Computed values

Cd₂SSe (P3m1) by PBE → lowest optical phonon at the zone centre (negative if imaginary) 38.57 cm⁻¹
MoP (P6̄m2) by SevenNet-0 (machine-learned potential) → bulk modulus 234 GPa [experimental value: bulk modulus = 213 GPa (WC-type hexagonal, powder, 300 K, high-pressure synchrotron XRD)]
AgBr (Fm3̄m) by PBE (remark: without LO-TO splitting) → top optical phonon 74 cm⁻¹ [experimental value: highest zone-centre phonon = 79 cm⁻¹ (290 K, far-infrared reflection)]
Pb₃GeSSe₂Te, sheet, +1.5% uniaxial strain along a shortest lattice vector by PBEsol (remark: doubtful) → electron affinity 3.74 eV
ZrHfSc₄O₁₀ (Amm2) by PBEsol (remark: doubtful: the differences between the cells may be largely numerical noise or rounding) → hole mass (harmonic mean over directions) 1.540 m_e
SnSi4CGe4 (Cm) by GFN1-xTB (tight binding) → volume 20.6 Å³ per atom
La₄N₂Se₃ (Pnnm) by PBE → hole mass (harmonic mean over directions) 1.154 m_e
Sn₈ZnNi (C222), +0.75% biaxial strain in the (100) plane by PBE → density of states within about 0.2 eV of the Fermi level 0.494 states/eV per atom, energy relative to the unstrained cell 0.669 meV/atom, mean in-plane stress, positive in tension 0.633 GPa
VWNb₂O₈ (C2/m) by PBE (remark: not the ground state) → net moment 0.18 μB per atom
ReMoS₄, sheet by PBE → lattice constant a 3.143 Å, lattice constant b 5.562 Å, mean distance to the nearest neighbour 2.397 Å, height between the outermost atoms 3.266 Å, shortest distance from S to its first shell of neighbours 2.382 Å, longest distance from S to its first shell of neighbours 2.465 Å
Sn₂Mo₃Hf₃ (R32), +2.4% biaxial strain in the (11-20) plane, other dimensions held by r2SCAN → density of states within about 0.2 eV of the Fermi level 0.942 states/eV per atom, energy relative to the unstrained cell 22.25 meV/atom, mean in-plane stress, positive in tension 7.612 GPa
SnSi₅C₆ (P3m1), -3% uniaxial strain along [11-20] by GFN1-xTB (tight binding) (remark: doubtful) → mean electron mass 0.82 electron masses
Hf₂FeLiO₆ (R3) by r²SCAN+rVV10 → largest spin moment on one atom 3.940 μB
Ge₄P₂BrCl, sheet, +6% uniaxial strain in its plane, at right angles to a shortest lattice vector, other dimensions held by PBEsol → calculated band gap 1.05 eV
CoKF₃ (P4/mmm), -3% uniaxial strain along [100] by r2SCAN (remark: doubtful: the run may have ended in a false, metastable or unconverged electronic or spin state) → density of states within about 0.4 eV of the Fermi level 0.499 states/eV per atom
Sn₂SSe (Amm2) by rVV10 → energy of formation -0.52 eV per atom
Ag₈S (F4̄3m) by LDA → volume 18.7 Å³ per atom
Ga3AlN2Sb2 (Pmm2) by PET-OMAD-S (machine-learned potential) → bulk modulus 76 GPa
NbTe₂, sheet by LDA → density of states within about 0.2 eV of the Fermi level 1.115 states/eV per atom, mean in-plane Young's modulus of the sheet 50.15 N/m
GaInLu₂O₆ (P3̄m1) by PBEsol → mean electron mass 0.24 electron masses
Al₂Ga₂SbAs₃ (P4̄m2) by PBEsol → bulk modulus 65 GPa
B2 AlRu (Pm3̄m) by MS2 → energy of formation -0.66 eV per atom [experimental value: formation enthalpy = -109 kJ/mol (calorimetry)]
WHfC₂ (Fd3̄m) by PW91 → density of states within about 0.4 eV of the Fermi level 0.334 states/eV per atom
Ni₆PtFe (Cmcm), -0.75% biaxial strain in the (010) plane by PBEsol → volume 11.1 Å³ per atom
Ni₃CoGe₈ (P4/mmm) by r2SCAN (remark: doubtful: it includes the strain energy of another functional's geometry) → energy of formation -0.10 eV per atom
AlSc₂GaN₄ (P2/m) by PBE (remark: doubtful) → static permittivity 41.8
FeZn2As2O8 (P21/c) by PBE+U → net moment 0.00 μB per atom
YSc2InN4 (I-4m2), -1% uniaxial strain along [110] by PBEsol → energy relative to the unstrained cell 1.291 meV/atom, uniaxial stress, positive in tension -3.197 GPa
CuAl (P4/mmm), +1% biaxial strain in the (110) plane by PET-OMAD-S (machine-learned potential) (remark: doubtful: it relaxed to a cell whose proportions differ from the given one's by over 8%; without LO-TO splitting) → top optical phonon 251 cm⁻¹
TiWC (R3m) by PBE → energy of formation -0.40 eV per atom
ScAlO3 (R3c) by RPBE (remark: doubtful) → mean electron mass 2.73 electron masses
Hg₂O (Pn3̄m) by PBE (remark: doubtful) → density of states within about 0.2 eV of the Fermi level 0.337 states/eV per atom